formula; symmetry; system; theory; remark; result; experimental value
Pt₄TiSi₃; #6; -2.4% (010) biaxial strain; DFT-PBEsol; -; "lattice constant a 5.609 Å; lattice constant b 3.816 Å; lattice constant c 5.703 Å; density 12.44 g/cm³; mean distance to the nearest neighbour 2.415 Å; shortest distance from Pt to its first shell of neighbours 2.354 Å"; -
SbBP₂; #164; -; PBE+D3(BJ); -; volume 16.9 Å³/atom; -
LaBiGa₂O₆; #121; -; DFT-PBEsol; -; formation energy -2.14 eV/atom; -
LiHgSi12; P6/mmm; -; GFN1-xTB (tight binding); -; volume 31.7 Å³/atom; -
Al₂AsSb; #160; -; PET-OMAD-S (machine-learned potential); -; elastic constant C44 28.31 GPa; -
CeYLu₂O₆; #155; -; MACE-MPA-0 (machine-learned potential); -; volume 14.3 Å³/atom; -
cubic perovskite CsMgF₃; -; +1.5% uniaxial strain parallel to [111]; DFT (r2SCAN); -; electron effective mass 0.44 m_e; -
SrAl₂TiO₆; #155; 6 GPa; DFT (r2SCAN); -; change in volume -3.197 %; -
NbMo₃Se₂Te₆; #8; -; rev-vdW-DF2; -; volume 24.5 Å³/atom; -
Hg5S3Se2; R3m; -; DFT-PBEsol; -; volume 26.9 Å³/atom; -
HfZrTi₂N₄; #65; -; DFT (r2SCAN); -; formation energy -1.94 eV/atom; -
Sn₃S₅Se; #156; -2.25% (0001) biaxial strain; PBE0@PBE; -; calculated band gap 1.94 eV; -
WTe₂; -; 2D sheet; SCAN; without LO-TO splitting; highest zone-center phonon 252 cm-1; -
SbBNAs; R3m; -; LAK; doubtful: it includes the strain energy of another functional's geometry; formation energy 0.27 eV/atom; -
Ti₂HfCN₂; #156; under biaxial strain of -4.5% in the (112̄0) plane, other dimensions fixed; PET-OMAD-S (machine-learned potential); -; "energy relative to the unstrained cell 88.64 meV/atom; mean in-plane stress, positive in tension -34.57 GPa"; -
In₆O; #166; -; DFT (r2SCAN); -; formation energy -0.25 eV/atom; -
Pb2TiSnO6; P4/mmm; at 6 GPa; WC; -; calculated smallest direct gap 1.825 eV; -
CuAu-ordered InGaP₂; -; lattice fixed to that of InAlP₂; DFT-PBE; -; electron effective mass 0.07 m_e; InGaP2 (alloy, F-43m): electron mass 0.092 m_e (film, optically detected cyclotron resonance)
19H-SiC; -; -; GFN1-xTB (tight binding); -; calculated smallest direct gap 3.004 eV; SiC (cubic, F-43m): smallest direct gap 6.0 eV (300 K)
PtCo2Si6; P-3m1; -; DFT-PBEsol; -; formation energy -0.56 eV/atom; -
B2 ScAl; #221; -; DFT-PBE; -; "elastic constant C44 90.27 GPa; Poisson's ratio (Hill average) 0.270"; -
ZrWGe₄; #3; +0.5% (001) biaxial strain; r2SCAN+SOC; -; density of states within about 0.4 eV of the Fermi level 0.332 states/eV per atom; -
CdSnTe3; R3m; -; DFT-PBEsol; -; density of states within about 0.2 eV of the Fermi level 0.580 states/eV per atom; -
α-B₆O; -; +1.6% uniaxial strain parallel to [11̄00]; DFT-PBEsol; -; "lattice constant a 5.431 Å; lattice constant c 12.24 Å; density 2.602 g/cm³; mean distance to the nearest neighbour 1.581 Å; shortest distance from O to its first shell of neighbours 1.493 Å; longest distance from O to its first shell of neighbours 1.504 Å"; "unstrained B6O (B4C type, R-3m): density 2.65 g/cm³ (powder, calculated from cell for B12O2, X-ray density); unstrained B6O (R-3m): a = 5.374, c = 12.331 Å (diffraction)"